When Cr2AlC MAX phase in P63/mmc is calculated with PBEsol, the net magnetic moment is 0.00 μB per atom.
We ran HSE06+D3 on Na2In2SiS6 in #9 and found that its lattice constant a is 12.015 Å, its lattice constant b is 7.542 Å, its lattice constant c is 12.053 Å and its cell angle β is 109.05 degrees.
When KTaO3 in Pm-3m is calculated with r²SCAN0 (remark: of the electrons alone, at long wavelengths), the refractive index is 2.07 and the birefringence is 0.000. Measurements on KTaO3 (Pm-3m) find a refractive index of 2.24 (cubic perovskite, at 633 nm, 298 K).
When Ba2ZnSi2O7 in #15 is calculated with revPBE+D3, the static dielectric constant is 9.8. Experiment gives Ba2ZnSi2O7 (C2/c) a static permittivity of 8.09 (polycrystal, microwave measurement at 12.5 GHz).
We ran PBE on rutile MgF2 in P42/mnm and found that its lattice constant a is 4.701 Å and its lattice constant c is 3.095 Å. Experiment gives it a = 4.623, c = 3.052 Å (tetragonal, 298 K).
When sigma-phase Ta2Al is calculated with optB88-vdW, the lattice constant a is 9.918 Å and the lattice constant c is 5.208 Å. Experiment gives Ta2Al (P42/mnm) a = 9.828, c = 5.232 Å (Nb2Al type).
We ran PBE0 on Cs2HfF6 in P-3m1 and found that its computed band gap is 10.15 eV.
When ZrSiS in #129 is calculated with SCAN (remark: without LO-TO splitting), the highest zone-center phonon frequency is 346 cm⁻¹. In the lab, ZrSiS (P4/nmm) shows a highest zone-centre phonon of 347 cm⁻¹ (tetragonal PbFCl-type, single crystal, 300 K, Raman spectroscopy).